rhombohedral barium hexafluoronickelate(IV) [R-3m], under uniaxial strain of -1% in the [1-100] direction; PBEsol; static relative permittivity: 9.2
orthorhombic ordered AuIn0.5Ga0.5O2 [Pnnm]; PET-MAD-S 1.6+D3(BJ) (machine-learned potential); lowest optical phonon frequency at Γ (imaginary shown as negative): 35.02 1/cm; lattice thermal conductivity at room temperature, averaged over x, y and z: 14.20 W/mK; directionally averaged lattice thermal conductivity at room temperature without isotope scattering: 14.22 W/mK
rhombohedral Ag2MgSnCl6 [R3]; HSE06 (remark: without LO-TO splitting); maximum zone-center phonon frequency (no LO-TO splitting): 244 1/cm
ThCr2Si2-type SrCo2Si2 [I4/mmm]; HLE17; density of states within about 0.2 eV of the Fermi energy: 0.499 states/eV per atom
orthorhombic BaCu2HfS4 [I222], under uniaxial strain of -2.4% in the [100] direction; PBEsol (remark: without LO-TO splitting); maximum zone-center phonon frequency (no LO-TO splitting): 377 1/cm
orthorhombic Mg3Co2Cu [Cmmm]; PET-OMat-S (machine-learned potential); modulus of rigidity (Hill average): 44.02 GPa; isotropic Young's modulus in the Voigt–Reuss–Hill (VRH) scheme: 112.5 GPa; isotropic Poisson ratio (VRH): 0.277; longitudinal wave velocity of the polycrystalline aggregate: 5.392 km s⁻¹; polycrystalline shear wave velocity: 2.993 km s⁻¹; Debye characteristic temperature from elastic data: 408.7 K
TiCrNiAl [F-43m], +2.4% uniaxial strain along [001]; r2SCAN; lowest optical phonon frequency at Γ (imaginary shown as negative): 137.6 1/cm
cubic ordered Ta0.5Nb0.5 [Fd-3m]; RPA@r2SCAN (remark: doubtful: it includes the strain energy of another functional's geometry); formation energy from the elements: 0.00 eV/atom
linzhiite (iron disilicide), under uniaxial strain of -1% in the [001] direction; r2SCAN; average strain perpendicular to the loading direction: 0.232 %
tetragonal ScNb2Ru3 [P4/mmm], in the YNb2Ru3 lattice; HSE06; computed bandgap energy: 0.00 eV
monoclinic Ta5Pt [C2/m]; HSE06; average volume per atom: 17.5 Å³/atom
monoclinic ordered LiBa0.5Ca0.5Sb0.5As0.5 [C2/m]; HSE06; formation energy from the elements: -1.11 eV/atom
cubic MgNi4Sb [F-43m]; LDA; density of states within about 0.2 eV of the Fermi energy: 0.858 states/eV per atom
hexagonal Mg4IrCuGe2 [P-6m2]; PBEsol; formation energy from the elements: -0.29 eV/atom
monoclinic BAl6Sb3As4 [C2/m]; PBEsol; lowest optical phonon frequency at Γ (imaginary shown as negative): -252.1 1/cm
rhombohedral B6Si [R-3m]; r2SCAN; average volume per atom: 9.3 Å³/atom; vs lab value: B6Si (Pm-3m): volume 10.06 Å³/atom (diffraction)
orthorhombic elemental fluorine [Fmmm]; PBEsol+D3; average volume per atom: 15.3 Å³/atom
hexagonal CaZnAl [P-62m]; PET-MAD-S 1.6 (machine-learned potential); modulus of rigidity (Hill average): 36.31 GPa; isotropic Young's modulus in the Voigt–Reuss–Hill (VRH) scheme: 89.56 GPa; single-crystal elastic constant C11: 95.92 GPa; single-crystal elastic constant C12: 28.34 GPa; single-crystal elastic constant C13: 41.16 GPa; single-crystal elastic constant C33: 90.96 GPa
monoclinic NaAuF2 [P21/m]; PBEsol; average volume per atom: 13.8 Å³/atom
L12 Ni3Co [Pm-3m]; LAK; magnetic moment: 1.10 Bohr magnetons per atom; vs lab value: Ni3Co (Fm-3m): saturation moment per atom 0.9 μB (extrapolated to 0 K and infinite field, magnetic induction)
Cs2NaAsBr2Cl4 [I4/mmm]; PBEsol; computed minimum direct band gap: 2.982 eV
tetragonal CoNiZn2 [P4/mmm]; LDA (remark: doubtful: it includes the strain energy of another functional's geometry); formation energy from the elements: -0.16 eV/atom
trigonal In4Al2PSb5 [P3m1], biaxially strained by +3% in the (0001) plane; GAM; average volume per atom: 35.5 Å³/atom
cubic Nb4Rh4Sn3Sb [P-43m]; SOGGA; density of states within about 0.4 eV of the Fermi energy: 0.834 states/eV per atom